Na2AgCl3 (space group I4/mmm)
functional: PBEsol
volume: 21.2 Å³ per atom

cubic TiTaMnIr (space group F$\bar{4}$3m, cubic)
functional: PBEsol
density of states within about 0.2 eV of the Fermi level: 1.107 states/eV per atom
mean Fermi velocity: 2.769 10⁵ m/s
spin polarisation near the Fermi level: 21.74 %
shear modulus (Hill average): 52.89 GPa
Young's modulus (Hill average): 148.2 GPa
elastic constant C11: 283.0 GPa

orthorhombic YNi$_{4}$Sn (space group Cmmm, orthorhombic)
functional: HSEsol
density of states within about 0.4 eV of the Fermi level: 0.496 states/eV per atom

NBrCl (space group P-1)
functional: r2SCAN+D3(BJ)
calculated band gap: 2.08 eV

Ta2NbWRu2 (space group Cmmm), -3% uniaxial strain along [001]
functional: PBEsol
volume: 15.7 Å³ per atom

monoclinic IBr (space group P2$_{1}$/c, monoclinic)
functional: r2SCAN+D3(BJ)
remark: doubtful: it relaxed to a cell whose proportions differ from the given one's by over 8%
volume: 38.2 Å³ per atom

HfCu2 (space group P6/mmm)
functional: TM
formation energy: -0.12 eV per atom

ScZr2Al (space group I4/mmm)
functional: rev-vdW-DF2
density of states within about 0.2 eV of the Fermi level: 1.040 states/eV per atom
mean Fermi velocity: 3.244 10⁵ m/s

trigonal CsGeO$_{6}$I (space group P312, trigonal)
functional: LAK
mean electron effective mass: 0.55 electron masses

monoclinic ZrSnTe$_{4}$ (space group P2/m, monoclinic)
functional: SOGGA
remark: doubtful
density of states within about 0.2 eV of the Fermi level: 0.421 states/eV per atom

NiPtF6 (space group R-3)
functional: HSEsol
calculated band gap: 4.37 eV

HfRuFe₄ (space group F4̄3m, No. 216)
functional: TM
volume: 12.9 Å³ per atom

B5P3AsSb (space group R3m), +5.4% shear strain between [1-100] and [0001]
functional: r2SCAN
energy relative to the unstrained cell: 14.73 meV/atom
shear stress: 6.402 GPa

orthorhombic Co$_{2}$N (space group Pnnm, orthorhombic), +2.4% biaxial strain in the (001) plane
functional: r2SCAN+rVV10
volume: 9.0 Å³ per atom
measured: unstrained Co2N (Pnnm): volume 9.52 Å³/atom (diffraction)

orthorhombic Zr$_{3}$MoSi$_{2}$ (space group Fmm2, orthorhombic)
functional: LDA
density of states within about 0.2 eV of the Fermi level: 0.660 states/eV per atom

BeZn4Se4Te (space group Imm2)
functional: PBEsol
lowest optical phonon at the zone centre (negative if imaginary): 46.08 cm⁻¹